Simulation summary

## Hf4Zr2CS5 [Cm]
r2SCAN meta-GGA results
average volume per atom: 16.8 Å³/atom

## ordered Si0.5Ge0.5 [P3m1], (0001) plane strained biaxially by +1.6%
Tersoff (force field) results
average volume per atom: 21.8 Å³/atom

## L21-TiNi2Al
DFT (PBE) results
average volume per atom: 12.8 Å³/atom

## Sn3Sb2 [Pn-3m], (001) plane strained biaxially by +2%
PET-OMat-S (machine-learned potential) results
average volume per atom: 36.7 Å³/atom

## Re3B [Cmcm]
rSCAN results
average volume per atom: 12.3 Å³/atom
observed: volume 12.21 Å³/atom (diffraction)

## ordered GeSe0.25S0.75 [Cm]
DFT (PBE) results
average volume per atom: 21.5 Å³/atom

## BiTaSe4 [Cmmm]
DFT (PBE) results
average volume per atom: 28.8 Å³/atom

## TaNb3N4 [R-3m], at 2.5 GPa
DFT (PBEsol) results
average volume per atom: 10.4 Å³/atom

## InGaN2 [P3m1]
DFT (PBEsol) results
average volume per atom: 13.4 Å³/atom

## β-AgLi [Pm-3m]
WC results
average volume per atom: 15.1 Å³/atom
observed: volume 15.90 Å³/atom (diffraction)

## ZnHgS2 [P4/mmm]
PET-MAD-S 1.6 (machine-learned potential) results
average volume per atom: 18.8 Å³/atom

## BrF3 (bromine(III) fluoride) [Cmc2_1], ε_[001] = +3%, uniaxial
rev-vdW-DF2 results
average volume per atom: 15.7 Å³/atom
observed: unstrained BrF3 (Cmc21): volume 16.07 Å³/atom (diffraction)

## ScHf2Nb [Pmm2]
MACE-MPA-0 (machine-learned potential) results
average volume per atom: 21.4 Å³/atom

## ordered Sn0.5Ge0.5 [P6_3mc], ε_[0001] = -1.2%, uniaxial
PW91 results
average volume per atom: 29.5 Å³/atom

## ZrSi2O6 [C222], (100) plane strained biaxially by -4.5%
DFT (PBEsol) results
average volume per atom: 16.4 Å³/atom

## Ag5In3Sb4 [Pmm2]
DFT-LDA results
average volume per atom: 22.3 Å³/atom